Calculated properties

- MgLaZnIn2 (I-4m2), neutral Mg vacancy, 25-atom cell, from the pure elements: DFT-r2SCAN energy of formation 0.57 eV
- monoclinic Cu3CoPt2Ti2 (Pm): PET-OMat-S (machine-learned potential) formation energy from the elements -0.44 eV atom⁻¹
- monoclinic Hg4Cd2S3Se3 (Cm): DFT (LDA) theoretical bandgap energy 0.00 eV
- rhombohedral WMo4Al2 (R3m): PET-OMat-S (machine-learned potential) V/N 15.7 A^3/atom
- trigonal RhIr2(0001) (P-3m1), t_film = 19.8 Å: DFT (LDA) DOS within ~0.2 eV of E_F 1.186 states/eV per atom
- orthorhombic PdTi2 (Fmmm): DFT-PBEsol V/N 15.5 A^3/atom; vs measured: PdTi2 (I4/mmm): volume = 16.00 Å³/atom (diffraction)
- rhombohedral AlCuAg2Sc4 (R-3m), Zn replacing Ag (Zn_{Ag}), on 1 of 8 sublattice sites: DFT-HSE06 substitutional energy -0.36 eV
- Mg2CoWO6 (R3): DFT-r2SCAN maximum local spin moment 2.579 μ_B
- Zr3Hf2S7Se3, atomically thin sheet: DFT-r2SCAN ionization potential 6.31 eV
- monoclinic Al2Ti6PN (C2/m): DFT-r2SCAN transverse elastic wave velocity in the polycrystal 4.446 km s⁻¹, Θ_D (elastic) 592.1 K
- monoclinic NiHf2Ge2 (C2/m): DFT-PBEsol (remark: without LO-TO splitting) highest optical phonon frequency at Γ 317 cm⁻¹
- monoclinic dicesium carbonate (P21/c), neutral C monovacancy (V_{C}), supercell of 24 atoms: DFT-PBEsol mean radial displacement of the defect's first coordination shell (positive outward) -0.470 Å, maximum displacement of a host atom from its unrelaxed position 1.702 Å